C9H10O2 (P21): theory against experiment

### Volume
| source | value | notes |
|---|---|---|
| r2SCAN+rVV10 | 8.8 Å³/atom | calculated |
| measured | 9.37 Å³/atom | 173 K, diffraction |